Computed values

According to r²SCAN+D3(BJ), a substitutional As impurity at the Se site (site 2 of 3) in monoclinic NiSe6V2 (C2/m, #12) (1 in 18) has a density of states within about 0.4 eV of the Fermi level of 0.369 states/eV per atom.
According to HISS, a substitutional Al impurity at the Zn site in tetragonal AuMgZn2 (I4/mmm, #139) (1 in 16) has a density of states within about 0.4 eV of the Fermi level of 0.192 states/eV per atom.
According to vdW-DF3-opt1, cubic Ni4PdTi (F-43m, #216) has a density of states within about 0.4 eV of the Fermi level of 1.099 states/eV per atom.
At the PBEsol+DMFT level, beta-diniobium carbide shows a largest lasting moment of a d shell in the paramagnet of 0.047 μB, a largest instantaneous moment of a d shell of 1.692 μB and a mass enhancement of the quasiparticles of 1.087.
According to rVV10, a neutral S vacancy (site 3 of 4) in TiSnS2Se2 (P3m1) (48-atom cell, from the pure elements) has a defect formation energy of 1.87 eV.
At the LDA (VWN) level, Ga substituting for Ir in Nb3Ir (Pm-3n) (25% Ga) shows a density of states within about 0.4 eV of the Fermi level of 0.907 states/eV per atom.
At the PBEsol level, the tetragonal Cu4MnSe4(001) surface (I-42m, #121) (16.7 Å film) shows a work function of 4.36 eV.
According to r²SCAN, Be substituting for Bi (6-fold site) in BiNbO4 (P-1) (1 in 4) (remark: doubtful: it includes the strain energy of another functional's geometry) has a substitution energy of -0.50 eV.
At the HSE06 level, a neutral Pt vacancy (next to 4 Pt and 4 Zn) in La2Pt5Zn5 (Pmmm) (24-atom cell) shows a density of states within about 0.4 eV of the Fermi level of 0.362 states/eV per atom.
At the DD-r²SCANH level, a substitutional Sb impurity at the In site in chalcopyrite silver indium telluride (1 in 10) shows a computed widest gap near the Fermi level of 1.199 eV and a computed gap between filled and empty levels of 1.199 eV. Measurements on undoped AgInTe2 (I-42d) find a band gap of 1.04 eV.
At the LDA level, a substitutional Fe impurity at the Ge site in A15 GeMo3 (1 in 8) (remark: doubtful: it includes the strain energy of another functional's geometry) shows a substitution energy of 1.27 eV.
At the MACE-MPA-0 (machine-learned potential) level, a neutral N monovacancy in cubic molybdenum mononitride (Pm-3m, #221) (24-atom cell, Mo-rich) shows a defect formation energy of 0.22 eV.
At the OFR2 level, cubic Fe2Pt (Fd-3m, #227) shows a density of states within about 0.4 eV of the Fermi level of 0.680 states/eV per atom, a spin polarisation near the Fermi level of -11.33 % and a largest spin moment on one atom of 2.635 μB.
At the PBEsol level, the orthorhombic hafnium germanate(010) surface (Cmmm, #65) (9.9 Å film) shows a computed band gap of 0.87 eV.
According to HSE06+D3, SnSiS2Se2 (P-1) has a computed band gap of 0.53 eV.
According to PBEsol, a (110) slab of AgPtScZn (about 9 Å thick) has a computed band gap of 0.00 eV.
At the HSE06 level, a substitutional Mg impurity at the Ag site in monoclinic Ag2GeS3 (Cm, #8) (1 in 12) (remark: doubtful: it includes the strain energy of another functional's geometry) shows a substitution energy of -1.40 eV.
At the PBEsol level, Pb substituting for Sn in BaAuSn (P63/mmc) (1 in 8) shows a substitution energy of 0.46 eV.
According to HSE06, the tetragonal AsBaGePd2(100) surface (I4/mmm, #139) (8.8 Å film) has a density of states within about 0.2 eV of the Fermi level of 0.347 states/eV per atom.
According to mBEEF, the trigonal BeCdTe3Zn(11-20) surface (P3m1, #156) (6.4 Å film) has an ionization potential of 5.75 eV.
According to HSE06, cubic CaGa2Mg (Fm-3m, #225) has a computed gap between filled and empty levels of 0.000 eV.
At the HSE06 level, a substitutional Mg impurity at the Sn site (4-fold site) in orthorhombic GeLa2Pd4Sn3 (C222, #21) (1 in 9) shows a substitution energy of 0.08 eV.
At the MACE-MPA-0 (machine-learned potential) level, a substitutional Pb impurity at the Al site in orthorhombic AlSi2Ta5 (Fmmm, #69) (1 in 4) shows a substitution energy of 2.29 eV.
At the r²SCAN level, Y5ScPt6 (C2/m) shows a density of states within about 0.4 eV of the Fermi level of 0.539 states/eV per atom.